First-principles data

DFT (PBEsol) gives Ni3RuGeSi3 in R3, No. 146 a minimum optical phonon frequency ω_min at the Γ point (imaginary modes negative) of 121.0 cm⁻¹.
GLLB-SC gives Hg6CdCaS8 in P-42m, No. 111 (external pressure of 8 GPa) a direction-averaged hole mass m_h (harmonic mean) of 0.307 m0.
r²SCAN+rVV10 predicts that Ni3Pt3FeMn in P-4m2, No. 115 has a net magnetization of 1.3 μB/atom.
DFT (PBEsol) predicts that copper iron selenide (CuFeSe2) in R-3m, No. 166 (initialized in the C2/m phase) has a density of states within about 0.2 eV of the Fermi energy of 0.701 states/eV per atom, a mean Fermi speed of 3.768 10⁵ m/s, a degree of spin polarisation around E_F of -23.22 %, a largest atomic spin magnetic moment of 2.559 μ_B and an energy difference ΔE with respect to the R-3m phase of 0.00 meV per atom.
Experiment gives KO4Cl (F-43m) a = 7.47 Å (cubic, high-temperature phase above 299.5 C) and a density of 2.177 g/cm³ (cubic, 613 K, X-ray density, X-ray powder diffraction). DFT (PBE) predicts that KO4Cl in F-43m, No. 216 has a cell parameter a of 7.631 Å, a D_calc of 2.071 g/cm³, a mean NN distance of 1.755 Å, a shortest Cl–neighbor distance in the first coordination shell of 1.466 Å and a longest Cl–X distance (X = first-shell neighbor) of 1.466 Å.
DFT (PBEsol) predicts that GaAlNP in P3m1 (-3% biaxial strain in the (10-10) plane) has a c-axis lattice parameter of 5.642 Å, a D_calc of 3.944 g/cm³, a mean NN distance of 2.004 Å, a shortest Al–neighbor distance in the first coordination shell of 1.860 Å, a longest Al–X distance (X = first-shell neighbor) of 1.860 Å and a relative change in the (10-10) interplanar spacing of 2.731 %.
DFT (PBE) gives gallium-I a longest Ga–X distance (X = first-shell neighbor) of 2.811 Å.
r2SCAN meta-GGA gives MgCdC2S6 in R-3, No. 148 (ε_biax = +0.5% in the (0001) plane) a calculated VBM–CBM gap of 1.2 eV.
rVV10 predicts that SiGe in P3m1 has a V/N of 22 Å^3/atom.
r2SCAN meta-GGA predicts that ZrTiO4 in P4/mmm has a V/N of 10 Å^3/atom.
Experimentally, unstrained FeNi (alloy, Fm-3m) has an ordered moment of 2.6 μB (for Fe, neutron diffuse scattering). DFT (PBEsol) predicts that FeNi in C2/m, No. 12 ((001) biaxial strain, ε_∥ = +1.5%, ε_⊥ = 0) has a density of states within about 0.2 eV of the Fermi energy of 0.869 states/eV per atom, a mean Fermi speed of 2.996 10⁵ m/s, a degree of spin polarisation around E_F of -61.53 %, a largest atomic spin magnetic moment of 2.581 μ_B and an average in-plane stress (tensile positive) of 6.662 GPa.
DFT (PBE) gives Al4P2AsSb in Pmm2 (+1.5% uniaxial strain along [100]) a minimum optical phonon frequency ω_min at the Γ point (imaginary modes negative) of 72.57 cm⁻¹.